At the HSE06@PBE level, a two-dimensional crystal of HgPSeS2 (constrained to the HgSbSeS2 lattice) shows a calculated minimum direct band gap of 2.670 eV.

At the DFT-PBE level, a two-dimensional crystal of SnMgO2 (uniaxial strain of +3% parallel to the shortest primitive vector) shows a calculated minimum direct band gap of 3.000 eV.

According to DFT (LDA), TiWO5 (Pmn21) (biaxial ε∥ = -0.5%, (001) plane) has a calculated minimum direct band gap of 1.626 eV.

At the DFT-PBE level, Cu2O (Pn-3m) (+3% uniaxial strain along [111]) shows a calculated minimum direct band gap of 0.342 eV. Measurements on unstrained Cu2O (Pn-3m) find a band gap of 2.0 eV (bulk).

According to HSE06@PBE, Li3PS2Se2 (Fmm2) (-4.5% uniaxial strain along [001], other dimensions held) has a calculated minimum direct band gap of 2.594 eV.

According to HSE06@PBE, ordered LiCd0.5Zn0.5P (R3m) (biaxial ε∥ = -1%, (0001) plane) has a calculated minimum direct band gap of 1.870 eV.

At the DFT-r2SCAN level, ordered AlP0.5As0.5 (P3m1) (uniaxially strained by +1.5% along [11-20], zero transverse strain) shows a calculated minimum direct band gap of 2.549 eV.

At the PBE0@PBE level, cubic hafnium oxide (Fm-3m) shows a calculated minimum direct band gap of 6.357 eV. Measurements on HfO2 (phase not stated) find a smallest direct gap of 5.9 eV.

According to PBE+rVV10L, sodium plumbite (Na2PbO2) (C2/c) has a calculated minimum direct band gap of 1.908 eV.

At the GW (G0W0 from PBE) level, wurtzite GaN (P63mc) shows a calculated minimum direct band gap of 2.544 eV. Measurements on it find a band gap of 3.4 eV (bulk).

According to GW (G0W0 from PBE), zinc-blende CdTe (F-43m) (+3% biaxial strain in the (111) plane, other dimensions held) has a calculated minimum direct band gap of 1.097 eV. In experiments on unstrained CdTe (β, F-43m), the band gap is 1.44 eV (300 K).

According to GW (G0W0 from PBE), InGaAlN3 (P3m1) (+1.5% biaxial strain in the (11-20) plane) has a calculated minimum direct band gap of 2.208 eV.

According to HSE06@PBE, tantalum pentoxide (Ta2O5) (I4/mmm) (2 GPa) has a calculated minimum direct band gap of 3.512 eV. As measured, Ta2O5 (Amm2) at ambient pressure has a band gap of 4.0 eV (powder, diffuse reflectance).

According to GW (G0W0 from PBE), Na2O (Pn-3m) has a calculated minimum direct band gap of 1.213 eV.

According to HSE06@PBE, AgInAsCl (I212121) (biaxial ε∥ = -1%, (001) plane) (remark: doubtful: the step to a band edge, which was taken from another method's bands, may not hold here) has a calculated minimum direct band gap of 1.178 eV.

At the DFT-HSE06 level, Pb2TiSnO6 (P4/mmm) (constrained to the Ba2TiSnO6 lattice) shows a calculated minimum direct band gap of 3.086 eV.

At the GW (G0W0 from PBE) level, AlN (F-43m) (+1.6% biaxial strain in the (001) plane, other dimensions held) shows a calculated minimum direct band gap of 5.213 eV. Experimentally, AlN (F-43m) has a smallest direct gap of 5.93 eV (film, spectroscopic ellipsometry).

At the WC level, Ge3Hf3N8 (Pm) shows a calculated minimum direct band gap of 1.310 eV.

At the DFT-PBE level, Ge3HfSn2O9 (P4mm) shows a calculated minimum direct band gap of 2.068 eV.

At the rVV10 level, niobium oxytribromide (NbOBr3) (C2/m) shows a calculated minimum direct band gap of 1.462 eV.

At the GW (G0W0 from PBE) level, tin dioxide (SnO2) (P63mc) (biaxial ε∥ = +1.5%, (0001) plane) shows a calculated minimum direct band gap of 2.328 eV. Experimentally, unstrained SnO2 (rutile, P42/mnm) has a band gap of 3.6 eV (direct, low temperature).

At the LAK level, Pb2SbTaO6 (Amm2) shows a calculated minimum direct band gap of 1.244 eV.

According to DFT-HSE06, ordered Hf0.25Zr0.75O2 (Immm) has a calculated minimum direct band gap of 5.240 eV.

At the PBE+D3(BJ) level, ordered BiSbSe1.5Te1.5 (R3m) shows a calculated minimum direct band gap of 0.215 eV.